First-principles data

r2SCAN gives ordered Sc0.25Ga0.5Al0.25N [Pm] (at a pressure of 4 GPa) (remark: doubtful) a harmonic mean of the directional hole effective masses of 1.120 m0.
r2SCAN+D3(BJ) predicts that C5H5Br2N [Pca2_1] (at a pressure of 4.5 GPa) has a cell volume per atom of 10.8 Å³/atom. Measurements on C5H5Br2N (Pca21) at ambient pressure find a volume of 13.58 Å³/atom (297 K, diffraction).
r2SCAN predicts that SrTiIrAl [F-43m] has a ΔEf of -0.16 eV atom⁻¹.
PET-OMat-S (machine-learned potential) gives NbCo2B4 [Immm] a min. optical phonon freq. at Γ (imag. as negative) of 191.2 cm-1.
HSE06 predicts that Ir5NiCu4 [P3m1] has a calculated band gap Eg of 0.00 eV.
r2SCAN predicts that ordered Cd0.6Mg0.4Te [R3m] ((0001)-plane biaxial strain: +0.8%) has a cell volume per atom of 35.0 Å³/atom.
AM05 predicts that ordered Cd0.4Hg0.4Zn0.2Te [I-4m2] has a ΔEf of -0.27 eV atom⁻¹.
PBEsol gives MnCo2Pt4Ni [P2/m] a ΔEf of -0.12 eV atom⁻¹.
PET-OMAD-S+D3(BJ) (machine-learned potential) predicts that Na2MgI4 [Cmmm] has a ΔEf of -1.47 eV atom⁻¹.
PET-OMat-S (machine-learned potential) predicts that TiAlO3 [Pnma] ((001)-plane biaxial strain: +1.5%) has a ΔE vs. the undeformed cell of 4.921 meV/atom and a mean in-plane stress σ∥ (positive = tensile) of 5.467 GPa.
vdW-DF-cx gives La2Ag3Ni [Pmm2] a ΔEf of -0.19 eV atom⁻¹.
GW (G₀W₀@r2SCAN) gives orthorhombic BaSi2 ((100)-plane biaxial strain: +2.4%) a calculated smallest valence-to-conduction band gap at the same k-point of 1.518 eV. Measurements on BaSi2 (Pnma) find a smallest direct gap of 1.39 eV (film, 500 nm, 295 K, direct absorption edge from photocurrent spectrum).